We ran PET-MAD-S 1.6 (machine-learned potential) on Ga2Al3P2As3 (R3m) and found that its lowest zone-center optical phonon frequency (negative if imaginary) is 52.72 cm-1, its lattice thermal conductivity at 300 K, averaged over x, y and z is 35.68 W/mK, its lattice thermal conductivity κ_⊥ (normal to c) at 300 K is 42.13 W/mK and its average lattice thermal conductivity of the isotopically pure crystal at 300 K is 36.21 W/mK.
When Cu2HgGeTe2SSe (Cm) (uniaxial ε_[001] = +2.4%, ε_⊥ = 0) is calculated with DFT-r2SCAN, the lowest zone-center optical phonon frequency (negative if imaginary) is 23.27 cm-1.
We ran DFT-HSE06 on ilmenite-type magnesium metasilicate and found that its lowest zone-center optical phonon frequency (negative if imaginary) is 286.6 cm-1.
We ran DFT-PBEsol on MgRuGa (Pmmm) (biaxially strained by +0.8% in the (100) plane) and found that its lowest zone-center optical phonon frequency (negative if imaginary) is 141.2 cm-1.
When c-boron nitride (biaxially strained by +1% in the (111) plane) is calculated with DFT-r2SCAN, the lowest zone-center optical phonon frequency (negative if imaginary) is 1006 cm-1, the lattice thermal conductivity at 300 K, averaged over x, y and z is 735.3 W/mK, the lattice thermal conductivity κ_⊥ (normal to c) at 300 K is 723.6 W/mK, the c-axis lattice thermal conductivity at 300 K is 758.7 W/mK and the average lattice thermal conductivity of the isotopically pure crystal at 300 K is 1620 W/mK. When unstrained BN (F-43m) is measured, the thermal conductivity is 760 W/(m K) (300 K). When unstrained BN (cubic, F-43m) is measured, the thermal conductivity is 749 W/(m K) (300 K) and the thermal conductivity is 760 W/(m K) (300 K).
We ran DFT-r2SCAN on Ag2GeS3 (Cc) (biaxially strained by -0.5% in the (010) plane) and found that its lowest zone-center optical phonon frequency (negative if imaginary) is 18.31 cm-1.
We ran DFT-PBEsol on ordered In0.4Al0.6N (R3m) (biaxially strained by +2% in the (0001) plane, cell otherwise fixed) and found that its lowest zone-center optical phonon frequency (negative if imaginary) is 63.30 cm-1.
We ran GFN1-xTB (tight binding) on ordered PbSe0.8Te0.2 (R-3m) and found that its lowest zone-center optical phonon frequency (negative if imaginary) is -53.92 cm-1.
When C15 LaCo2 (Fd-3m) is calculated with MACE-MPA-0 (machine-learned potential), the lowest zone-center optical phonon frequency (negative if imaginary) is 63.34 cm-1.
When YW2B6 (P6/mmm) is calculated with MACE-MPA-0 (machine-learned potential), the lowest zone-center optical phonon frequency (negative if imaginary) is 73.45 cm-1.
When ordered Al1.5In0.5S3 (R3) is calculated with DFT-r2SCAN, the lowest zone-center optical phonon frequency (negative if imaginary) is 104.7 cm-1, the ⟨ε_∞⟩ is 6.827, the mean long-wavelength refractive index is 2.613 and the birefringence Δn (n_e − n_o) is 0.013.
When GaAlBSb3 (Imm2) is calculated with DFT-r2SCAN, the lowest zone-center optical phonon frequency (negative if imaginary) is 59.16 cm-1.
We ran DFT-PBEsol on molybdenum diarsenide (MoAs2) (C2/m) (applied [001]–[010] shear of +6.75%) and found that its lowest zone-center optical phonon frequency (negative if imaginary) is 124.5 cm-1.
We ran DFT-PBEsol on Ba2BiNbO6 (R-3) and found that its lowest zone-center optical phonon frequency (negative if imaginary) is 15.99 cm-1.
When BaMgCu2 (R-3m) (lattice fixed to that of BaMgAu2) is calculated with SOGGA, the lowest zone-center optical phonon frequency (negative if imaginary) is 58.70 cm-1.
We ran DFT-r2SCAN on BaMgBiF (P4/nmm) (biaxially strained by +2% in the (001) plane) and found that its lowest zone-center optical phonon frequency (negative if imaginary) is 54.68 cm-1, its ⟨ε_∞⟩ is 7.263 and its mean long-wavelength refractive index is 2.695.
We ran DFT-HSE06 on trimagnesium dinitride (Mg3N2) (P6_3/mmc) and found that its lowest zone-center optical phonon frequency (negative if imaginary) is 143.1 cm-1.
When SnGe2O6 (Ima2) is calculated with MACE-MPA-0 (machine-learned potential), the lowest zone-center optical phonon frequency (negative if imaginary) is -62.16 cm-1.
When LiScNiSi (F-43m) (biaxially strained by +1.2% in the (001) plane) is calculated with PET-OMat-S (machine-learned potential), the lowest zone-center optical phonon frequency (negative if imaginary) is 205.9 cm-1.
When K2AuBr2Cl2 (Cmmm) (-1% biaxial strain in the (001) plane) is calculated with DFT-PBEsol, the lowest zone-center optical phonon frequency (negative if imaginary) is 48.96 cm-1.
When CuMn2As2O8 (P-1) is calculated with DFT-r2SCAN, the lowest zone-center optical phonon frequency (negative if imaginary) is 89.38 cm-1.
We ran r2SCAN+rVV10 on VWSe2Te2 (P3m1) and found that its lowest zone-center optical phonon frequency (negative if imaginary) is 21.97 cm-1.
We ran DFT-r2SCAN on BeGaAlTe4 (I-4) (biaxially strained by +1.6% in the (001) plane) and found that its lowest zone-center optical phonon frequency (negative if imaginary) is 73.46 cm-1.
We ran PET-OMAD-S (machine-learned potential) on Si5C (P-6m2) (uniaxial strain ε = -2% along [1-100]) and found that its lowest zone-center optical phonon frequency (negative if imaginary) is 62.14 cm-1.